At the r2SCAN level, rhombohedral potassium iodate (R3m symmetry prior to optimization) shows a ΔE relative to P1 of 7.30 meV per atom.

At the PBE+D3(BJ) level, ordered Mg0.5Hg0.5I2 in #115 shows a calculated direct gap Eg,dir of 1.805 eV.

According to PBE, SrHgO2 in Pnma (remark: doubtful: it includes the strain energy of another functional's geometry) has a formation energy from the elements of -1.74 eV/atom.

According to PBE, Pb2SnSe3 in #164 has an elastic constant C44 of 41.16 GPa, a Poisson's ratio (Voigt–Reuss–Hill average) of 0.252, an isotropic aggregate VP of 3.407 km/s, a transverse wave speed cT in a polycrystalline solid of 1.963 km/s and a Debye temperature from elastic constants of 210.4 K.

According to PET-MAD-S 1.6 (machine-learned potential), ordered Cd0.6Hg0.2Mg0.1Zn0.1Te in #6 (biaxially strained by +1% in the (001) plane) has a strain energy of 1.423 meV per atom and an average in-plane normal stress (+ tensile, − compressive) of 0.654 GPa.

At the rigid-ion Morse (force field) level, GeSiO4 in P-421m (+1.2% biaxial strain in the (100) plane) shows a V/N of 9.0 Å³ per atom.

According to WC, ScYO3 in #156 has a calculated direct gap Eg,dir of 4.045 eV.

At the PBE level, cubic SrVO3 in Pm-3m (spins ferromagnetic) shows a V/N of 11.5 Å³ per atom. In the lab, SrVO3 (Pm-3m) shows a volume of 11.32 Å³/atom (diffraction).

According to MACE-MPA-0 (machine-learned potential), Ti2CO2 in I-4m2 (at 4 GPa) (remark: doubtful: it relaxed to a cell whose proportions differ from the given one's by over 8%) has a V/N of 11.8 Å³ per atom.

At the PBE level, Cr4Nb2Si5 in #72 shows a formation energy from the elements of -0.47 eV/atom.

According to vdW-DF-cx, SnBeS2 in #99 has a V/N of 19.6 Å³ per atom.

According to PBEsol, FeNi2 in #139 has a magnetization M of 1.24 μB/atom. Experiment gives FeNi2 (alloy, Fm-3m) a saturation moment per atom of 1.444 μB (2 K, SQUID).

At the PET-OMat-S (machine-learned potential) level, Y5N3P2 in #166 shows a frequency of the lowest Γ-point optical mode (negative values denote imaginary frequencies) of 77.16 cm^-1.

According to PBEsol, zinc-blende ZnS has a formation energy from the elements of -0.82 eV/atom. Measurements on it find a formation enthalpy of -1.068 eV/atom (zincblende, 298.15 K).

At the MEAM (force field) level, MnFe2Ni9 in P-3m1 shows an elastic constant C44 of 73.51 GPa, a Poisson's ratio (Voigt–Reuss–Hill average) of 0.303, an isotropic aggregate VP of 5.841 km/s, a transverse wave speed cT in a polycrystalline solid of 3.106 km/s and a Debye temperature from elastic constants of 461.0 K.

According to PBE, beta-gallium(III) nitride has a V/N of 11.8 Å³ per atom. Experimentally, GaN (P63mc) has a volume of 11.52 Å³/atom (diffraction).

At the RPBE level, HfNbN2 in #123 (remark: doubtful) shows a mean magnitude of the group velocity on the Fermi surface of 7.899 10⁵ m/s.

According to SCAN, ordered Hg0.5Zn0.5Se0.5Te0.5 in #25 has a V/N of 28.3 Å³ per atom.

According to PBEsol, ordered Sc0.8Ga0.2N in #71 (at the lattice parameters of Sc4InN5) has a hole effective mass mh* harmonically averaged over directions of 0.401 m_0, a VRH shear modulus G of 118.2 GPa, an aggregate Young's modulus Y (VRH) of 287.4 GPa, a Poisson's ratio (Voigt–Reuss–Hill average) of 0.216 and an isotropic aggregate VP of 8.381 km/s.

According to MACE-MPA-0 (machine-learned potential), Co2InSb in P21 has a formation energy from the elements of 0.13 eV/atom.

According to PBE+D3(BJ), ReSSe in P63mc (at 1 GPa) has a volumetric change of -1.751 %.

At the PBEsol level, rock-salt magnesium sulphide (biaxially strained by -2% in the (001) plane) shows a low-frequency dielectric constant of 14.1. As measured, unstrained MgS (rock salt, Fm-3m) has a static permittivity of 11.

At the PBEsol level, RuFeTe4 in #10 shows a V/N of 21.5 Å³ per atom.

According to LAK, TaNbN2 in P-6m2 has a density of states within about 0.2 eV of the Fermi energy of 0.157 states/eV per atom and a mean magnitude of the group velocity on the Fermi surface of 4.208 10⁵ m/s.

At the LDA level, Pd2CoNi in #187 (remark: doubtful: it includes the strain energy of another functional's geometry) shows a formation energy from the elements of 0.12 eV/atom.

According to PBE, wurtzite GaAs in P63mc has a formation energy from the elements of -0.34 eV/atom. Experimentally, GaAs (F-43m) has a formation enthalpy of -17 kcal/mol (298 K).

According to r2SCAN, ordered Mg0.25Zn0.75S0.25Se0.75 in #6 (biaxially strained by -1% in the (001) plane) has a hole effective mass mh* harmonically averaged over directions of 0.376 m_0, a strain energy of 1.089 meV per atom and an average in-plane normal stress (+ tensile, − compressive) of -0.749 GPa.

According to HSE03, Ag3CuI4 in #215 (biaxially strained by +0.8% in the (110) plane) (remark: doubtful: it includes the strain energy of another functional's geometry) has a strain energy of 0.290 meV per atom.

According to HSEsol, Ni3SO6 in #146 (remark: not the ground state) has a largest single-site spin moment (m_max) of 1.692 Bohr magnetons.

According to PBEsol, gallium(III) antimonide (GaSb) in #225 has a density of states within about 0.2 eV of the Fermi energy of 0.558 states/eV per atom and a mean magnitude of the group velocity on the Fermi surface of 11.82 10⁵ m/s.

According to GW (G0W0@PBE), ZnAl2ZrN4 in #6 has a calculated direct gap Eg,dir of 3.618 eV.

At the LAK level, ordered Si0.5Ge0.5 in #8 (remark: doubtful: it includes the strain energy of another functional's geometry) shows a formation energy from the elements of 0.03 eV/atom.